Computed values

Within HISS, IrPdSi2 [Pmn21] is found to have a density of states N(E) averaged over approximately EF ± 0.2 eV of 0.102 states/eV per atom.

Ga3AlAsBi3 [Pmm2] was studied in PBEsol, where its density of states N(E) averaged over approximately EF ± 0.2 eV equals 0.053 states/eV per atom, its Hill shear modulus equals 24.14 GPa, its VRH Young's modulus equals 61.92 GPa, its Poisson's ratio νH in the Hill approximation equals 0.282, its polycrystalline longitudinal elastic wave velocity vl equals 3.457 km/s and its polycrystalline transverse sound velocity equals 1.904 km/s.

Heusler SnCo2Sc ((001) plane strained biaxially by +3%, remaining dimensions unchanged) was studied in MS1, where its density of states N(E) averaged over approximately EF ± 0.2 eV equals 1.009 states/eV per atom, its Fermi-surface average of vF equals 2.585 10⁵ m/s, its degree of spin polarisation around EF equals -52.19 % and its max. atomic spin moment ms equals 1.317 μB. In the lab, unstrained SnCo2Sc (Fm-3m) shows an ordered moment of 0.55 μB (for Co, magnetization at 5 K).

TiPd4 [I4/m] (on the lattice of TiCu4) was studied in mBEEF, where its density of states N(E) averaged over approximately EF ± 0.2 eV equals 0.856 states/eV per atom.

InPd3 [Pmmn] was studied in BLYP, where its density of states N(E) averaged over approximately EF ± 0.2 eV equals 0.371 states/eV per atom.

Within PBEsol, Co5MnAs [P4/mmm] (remark: doubtful: the cells may be in different spin or electronic states, so their differences needn't come from the stated change) is found to have a density of states N(E) averaged over approximately EF ± 0.2 eV of 0.985 states/eV per atom, a degree of spin polarisation around EF of -49.61 % and a max. atomic spin moment ms of 1.745 μB.

PtTiS2Se2 [P-3m1] (P = 6 GPa) was studied in LDA, where its density of states N(E) averaged over approximately EF ± 0.2 eV equals 0.241 states/eV per atom.

Within PBEsol, Sn2Ir2Ba [I4/mmm] is found to have a density of states N(E) averaged over approximately EF ± 0.2 eV of 0.358 states/eV per atom, a Hill shear modulus of 44.37 GPa, a VRH Young's modulus of 113.0 GPa, an elastic stiffness c11 of 152.8 GPa, an elastic stiffness c12 of 63.40 GPa and an elastic stiffness c13 of 58.19 GPa.

Rh2Ta [Cmmm] (biaxial ε∥ = +1.6%, (001) plane) was studied in optB88-vdW, where its density of states N(E) averaged over approximately EF ± 0.2 eV equals 0.493 states/eV per atom, its strain-induced change in total energy equals 7.894 meV atom⁻¹ and its average in-plane stress (tensile positive) equals 5.219 GPa.

Within AM05, hexagonal titanium diboride is found to have a density of states N(E) averaged over approximately EF ± 0.2 eV of 0.127 states/eV per atom.

chi-Co3W (uniaxial strain ∥ [0001]: -3%, transverse dimensions constant) was studied in r²SCAN+rVV10, where its density of states N(E) averaged over approximately EF ± 0.2 eV equals 0.552 states/eV per atom, its degree of spin polarisation around EF equals -3.81 %, its max. atomic spin moment ms equals 0.487 μB, its strain-induced change in total energy equals 13.60 meV atom⁻¹ and its uniaxial stress σ (positive in tension) equals -14.59 GPa.

Within PBEsol, HfCu2Al [Fm-3m] (on the lattice of TiCu2Al) is found to have a density of states N(E) averaged over approximately EF ± 0.2 eV of 0.281 states/eV per atom, a Fermi-surface average of vF of 7.901 10⁵ m/s, a direction-averaged ωp of 5.931 eV and a product of resistivity and electron mean free path, averaged over directions of 11.04 10⁻¹⁶ Ω m².

Within PBEsol, AuSc2Mg [Fm-3m] is found to have a density of states N(E) averaged over approximately EF ± 0.2 eV of 0.818 states/eV per atom, a Fermi-surface average of vF of 3.198 10⁵ m/s, a Hill shear modulus of 33.38 GPa, a VRH Young's modulus of 88.26 GPa, an elastic stiffness c11 of 105.3 GPa and an elastic stiffness c12 of 71.30 GPa.

Within vdW-DF3-opt1, AlNi4CuP [P4/mmm] is found to have a density of states N(E) averaged over approximately EF ± 0.2 eV of 0.497 states/eV per atom.

Sb3GaP4 [P3m1] (on the lattice of In3GaP4) was studied in LDA, where its density of states N(E) averaged over approximately EF ± 0.2 eV equals 0.410 states/eV per atom.

Within TM, Bi2Te3-type indium(III) telluride [R-3m] (uniaxially strained by +3% along [11-20]) is found to have a density of states N(E) averaged over approximately EF ± 0.2 eV of 0.263 states/eV per atom.

Within AM05, Heusler AlCu2Ti (uniaxial strain ∥ [110]: +3%, transverse dimensions constant) is found to have a density of states N(E) averaged over approximately EF ± 0.2 eV of 0.441 states/eV per atom, a Fermi-surface average of vF of 4.790 10⁵ m/s, a strain-induced change in total energy of 9.261 meV atom⁻¹ and a uniaxial stress σ (positive in tension) of 7.360 GPa.

InCoFeTi [F-43m] was studied in PBEsol, where its density of states N(E) averaged over approximately EF ± 0.2 eV equals 0.313 states/eV per atom, its Fermi-surface average of vF equals 2.184 10⁵ m/s, its Hill shear modulus equals 94.55 GPa, its VRH Young's modulus equals 243.2 GPa, its elastic stiffness c11 equals 304.8 GPa and its elastic stiffness c12 equals 132.2 GPa.

Nb2VRh [P4/mmm] (+4.5% biaxial strain in the (001) plane) was studied in HSE06, where its density of states N(E) averaged over approximately EF ± 0.2 eV equals 0.616 states/eV per atom, its Fermi-surface average of vF equals 3.907 10⁵ m/s, its strain-induced change in total energy equals 70.04 meV atom⁻¹ and its average in-plane stress (tensile positive) equals 14.87 GPa.

GaCo2Sc3 [P4/mmm] (uniaxial strain ∥ [001]: -3.6%, transverse dimensions constant) was studied in r²SCAN, where its density of states N(E) averaged over approximately EF ± 0.2 eV equals 0.413 states/eV per atom, its degree of spin polarisation around EF equals 38.29 %, its max. atomic spin moment ms equals 1.272 μB and its uniaxial stress σ (positive in tension) equals -5.068 GPa.

CuRhMoW [Pmmm] (using the WMoRhPt cell parameters) was studied in GAM, where its density of states N(E) averaged over approximately EF ± 0.2 eV equals 1.089 states/eV per atom, its Fermi-surface average of vF equals 3.149 10⁵ m/s, its direction-averaged ωp equals 5.451 eV and its product of resistivity and electron mean free path, averaged over directions equals 6.999 10⁻¹⁶ Ω m².

Within PBEsol, InCaSr2O [P4/mmm] (remark: doubtful) is found to have a density of states N(E) averaged over approximately EF ± 0.2 eV of 0.499 states/eV per atom.

Mo3S4Se2 [Cm] (using the Hf3S4Se2 cell parameters) was studied in r²SCAN, where its density of states N(E) averaged over approximately EF ± 0.2 eV equals 0.387 states/eV per atom, its degree of spin polarisation around EF equals 32.95 % and its max. atomic spin moment ms equals 1.178 μB.

Mo2HfN [Cmmm] (using the HfTi2N cell parameters) was studied in MS2, where its density of states N(E) averaged over approximately EF ± 0.2 eV equals 0.802 states/eV per atom and its Fermi-surface average of vF equals 3.322 10⁵ m/s.

Sr4As [Pm-3m] (using the Ba4As cell parameters) was studied in r²SCAN (remark: doubtful: the average over energy may be far from the value at the Fermi level itself, and can even change the other way), where its density of states N(E) averaged over approximately EF ± 0.2 eV equals 1.270 states/eV per atom.

CuAuLa2 [Fm-3m] was studied in BEEF-vdW, where its density of states N(E) averaged over approximately EF ± 0.2 eV equals 0.999 states/eV per atom, its Fermi-surface average of vF equals 3.475 10⁵ m/s, its Hill shear modulus equals 18.35 GPa, its VRH Young's modulus equals 49.73 GPa, its elastic stiffness c11 equals 77.93 GPa and its elastic stiffness c12 equals 46.67 GPa.

WMoO5 [Amm2] was studied in r²SCAN, where its density of states N(E) averaged over approximately EF ± 0.2 eV equals 0.306 states/eV per atom.

CdPd7 [Fm-3m] (uniaxially strained by +2.4% along [110]) was studied in r²SCAN, where its density of states N(E) averaged over approximately EF ± 0.2 eV equals 1.347 states/eV per atom, its strain-induced change in total energy equals 3.046 meV atom⁻¹ and its uniaxial stress σ (positive in tension) equals 2.403 GPa.

AuV [P4/nmm] (P = 16 GPa) was studied in r²SCAN+SOC, where its density of states N(E) averaged over approximately EF ± 0.2 eV equals 0.585 states/eV per atom, its max. atomic spin moment ms equals 0.748 μB and its largest absolute orbital contribution to an atom's magnetic moment equals 0.006 μB.

Fe5As [Cmmm] was studied in PBEsol+SOC, where its density of states N(E) averaged over approximately EF ± 0.2 eV equals 0.873 states/eV per atom, its max. atomic spin moment ms equals 2.303 μB and its largest absolute orbital contribution to an atom's magnetic moment equals 0.048 μB.

Within PBEsol, Al4N3P [P3m1] (at 9 GPa) is found to have a density of states N(E) averaged over approximately EF ± 0.2 eV of 0.108 states/eV per atom.

Within r²SCAN, ordered Ge0.8Si0.2 [I4/mmm] is found to have a density of states N(E) averaged over approximately EF ± 0.2 eV of 0.358 states/eV per atom, a direction-averaged ωp of 8.284 eV, a ħω_p,ab of 7.606 eV, a Drude plasma energy ħω_p along the c axis of 9.497 eV, a product of resistivity and electron mean free path, averaged over directions of 8.904 10⁻¹⁶ Ω m² and a product of resistivity and electron mean free path in the ab plane of 10.17 10⁻¹⁶ Ω m².